## gold thallium sulfide AuTlS2 (P3m1)
PBE+D3(BJ) results
formation energy: -0.03 eV/atom

## GaBNP (P-6m2)
PBE+D3(BJ) results
calculated E_g^dir: 0.476 eV

## 3C-silicon carbide, +0.5% biaxial strain in the (001) plane
GGA-PBEsol results
V/N: 10.4 Å^3/atom
measured: unstrained SiC (F-43m): volume = 10.35 Å³/atom (diffraction)

## pyrochlore Hg2Ta2O7
GGA-PBE results
calculated energy gap: 0.69 eV
measured: band gap = 1.8 eV (n-type electrode)